chalcopyrite LiInSe2: calculated and measured properties

Lattice constant c. Calculations give 11.72 Å with HSE06, 11.73 Å with r2SCAN, 11.86 Å with PBE and 11.66 Å with PBEsol. In the lab it is 11.81 Å (powder).

Lattice constant a. Calculations give 5.99 Å with HSE06, 6.04 Å with PBE, 5.992 Å with r2SCAN and 5.95 Å with PBEsol. Measurements give 5.807 Å (powder).